{"formula": "orthorhombic CsHg₂InSe₄", "sg": "I222, no. 23", "xc": "r²SCAN+rVV10", "formation energy [eV per atom]": -0.69}
{"formula": "orthorhombic ScHfNi₂", "sg": "Cmmm, no. 65", "xc": "PBEsol", "cell volume per atom [Å^3/atom]": 15.4}
{"formula": "rhombohedral Cs₅H₄F", "sg": "R-3m, no. 166", "xc": "PBEsol", "C13 [GPa]": 8.24, "C33 [GPa]": 20.24, "C44 [GPa]": 10.62, "polycrystalline Poisson's ratio ν (Hill average)": 0.230, "v_L (polycrystal) [km s⁻¹]": 2.438, "polycrystalline transverse sound velocity [km s⁻¹]": 1.444}
{"formula": "trigonal SrZrAu₂Zn₂", "sg": "P-3m1, no. 164", "xc": "PBEsol", "C33 [GPa]": 92.12, "C44 [GPa]": 14.30, "Drude plasma energy ħω_p averaged over directions [eV]": 4.182, "unscreened plasma energy in the basal plane [eV]": 4.847, "bulk resistivity × MFP, directional mean [10⁻¹⁶ Ω m²]": 15.62, "in-plane ρλ product [10⁻¹⁶ Ω m²]": 12.06}
{"formula": "K2SnTaO6", "sg": "Fm-3m", "xc": "MS2", "cell volume per atom [Å^3/atom]": 13.2}
{"formula": "tetragonal VPd₂Ag", "sg": "I4/mmm, no. 139", "case": "on the lattice of VPd2Cu", "xc": "PET-OMat-S (machine-learned potential)", "Γ-point frequency of the computational cell's topmost phonon branch [cm^-1]": 272.4}
{"formula": "monoclinic InAl₂As₂Sb", "sg": "Pm, no. 6", "case": "on the lattice of GaAl2As2Sb", "xc": "MACE-MPA-0 (machine-learned potential)", "lowest zone-centre optic mode frequency (negative when imaginary) [cm^-1]": 32.75}
{"formula": "hexagonal Hf₅In", "sg": "P-62m, no. 189", "xc": "PBEsol", "density of states within about 0.2 eV of the Fermi energy [states/eV per atom]": 0.675, "polycrystalline shear modulus in the Voigt-Reuss-Hill approximation [GPa]": 59.65, "Young's modulus (Voigt–Reuss–Hill average) [GPa]": 152.3, "C11 [GPa]": 191.0, "C12 [GPa]": 65.45, "C13 [GPa]": 77.00}
{"formula": "CaBiO2Cl", "sg": "Cmcm", "xc": "LDA", "remark": "doubtful", "hole conductivity effective mass (directional harmonic mean) [m_0]": 1.855}
{"formula": "Ba2HfS2Te2", "sg": "I4/mmm", "xc": "PET-OMat-S (machine-learned potential)", "polycrystalline shear modulus in the Voigt-Reuss-Hill approximation [GPa]": 22.56, "Young's modulus (Voigt–Reuss–Hill average) [GPa]": 57.69, "C11 [GPa]": 100.3, "C12 [GPa]": 35.49, "C13 [GPa]": 16.49, "C33 [GPa]": 66.59}
{"formula": "Ti4NiPd", "sg": "P4/mmm", "xc": "r2SCAN", "remark": "without LO-TO splitting", "highest-frequency Γ mode without LO–TO splitting [cm^-1]": 322}
{"formula": "tetragonal VNi", "sg": "P4/mmm, no. 123", "xc": "PET-OMat-S (machine-learned potential)", "remark": "without LO-TO splitting", "highest-frequency Γ mode without LO–TO splitting [cm^-1]": 276}
{"formula": "trigonal BaMgPd₂Cd₂", "sg": "P-3m1, no. 164", "xc": "PBEsol", "cell volume per atom [Å^3/atom]": 23.4}
{"formula": "orthorhombic AuF₂ (gold difluoride)", "sg": "Cmce, no. 64", "xc": "r²SCAN+rVV10", "theoretical E_gap [eV]": 0.00}
{"formula": "cubic H₄PF", "sg": "P-43m, no. 215", "xc": "HSE06", "theoretical E_gap [eV]": 6.80}
{"formula": "Na2HgBr2I2", "sg": "P1", "xc": "HSE03+SOC", "CBM effective mass [m_0]": 0.51}
{"formula": "Rb4KH5", "sg": "R-3m", "xc": "PBEsol", "static dielectric constant": 8.4}
{"formula": "orthorhombic Ca₂Al₂In", "sg": "Immm, no. 71", "case": "on the lattice of Ca2Zn2In", "xc": "PBEsol", "density of states within about 0.2 eV of the Fermi energy [states/eV per atom]": 0.657, "Drude plasma energy ħω_p averaged over directions [eV]": 4.843, "bulk resistivity × MFP, directional mean [10⁻¹⁶ Ω m²]": 13.53}
{"formula": "SrPd2In", "sg": "P63/mmc", "case": "-1% uniaxial strain along [11-20]", "xc": "HSE06", "lowest zone-centre optic mode frequency (negative when imaginary) [cm^-1]": 36.02}
{"formula": "inverse Heusler Fe₂CoSi", "sg": "F-43m, no. 216", "xc": "r2SCAN", "lowest zone-centre optic mode frequency (negative when imaginary) [cm^-1]": 272.6}
{"formula": "rhombohedral Ge₆SiC", "sg": "R3m, no. 160", "case": "-0.5% uniaxial strain along [0001]", "xc": "MACE-MPA-0 (machine-learned potential)", "remark": "without LO-TO splitting", "highest-frequency Γ mode without LO–TO splitting [cm^-1]": 540}
{"formula": "orthorhombic SnSi₃", "sg": "Pmmn, no. 59", "xc": "HSE06", "theoretical E_gap [eV]": 0.82}
{"formula": "monoclinic BaCaS₄", "sg": "P2/c, no. 13", "xc": "r²SCAN+rVV10", "hole conductivity effective mass (directional harmonic mean) [m_0]": 0.697}
{"formula": "RbSrMg4", "sg": "F-43m", "case": "on the lattice of BaSrMg4", "xc": "r²SCAN+D3(BJ)", "remark": "doubtful", "density of states within about 0.2 eV of the Fermi energy [states/eV per atom]": 0.766}
{"formula": "tetragonal CaInN", "sg": "P4/nmm, no. 129", "xc": "r2SCAN", "bulk elastic modulus [GPa]": 77}
{"formula": "Hf2PdIn", "sg": "P4/mmm", "xc": "r²SCAN-L", "density of states within about 0.2 eV of the Fermi energy [states/eV per atom]": 0.773, "avg. Fermi velocity v_F [10⁵ m/s]": 3.812}
{"formula": "orthorhombic LaYCu₂Al₆", "sg": "Amm2, no. 38", "case": "on the lattice of LaYCu2In6", "xc": "HSE06", "theoretical E_gap [eV]": 0.00}
{"formula": "cubic Zn₄SiGeO₈", "sg": "F-43m, no. 216", "xc": "HISS", "theoretical E_gap [eV]": 5.09}
{"formula": "wurtzite AlAs", "sg": "P63mc", "xc": "PBEsol", "cell volume per atom [Å^3/atom]": 22.9, "experiment": "AlAs (F-43m): volume = 22.67 Å³/atom (diffraction)"}
{"formula": "Sc2AsO", "sg": "R-3m", "xc": "PBEsol", "lowest zone-centre optic mode frequency (negative when imaginary) [cm^-1]": 177.8, "phonon contribution to the basal-plane electrical resistivity at 300 K [μΩ cm]": 63.66, "c-axis resistivity due to electron-phonon scattering at 300 K [μΩ cm]": 70.20, "λ_ep": 0.835, "electron mean free path (EMFP) at 300 K [nm]": 2.395}
{"formula": "tetragonal KBaSeCl", "sg": "P4/mmm, no. 123", "xc": "LDA", "CBM effective mass [m_0]": 0.41}
{"formula": "PtCo2Si2", "sg": "P4/mbm", "xc": "PBEsol", "remark": "without LO-TO splitting", "highest-frequency Γ mode without LO–TO splitting [cm^-1]": 422}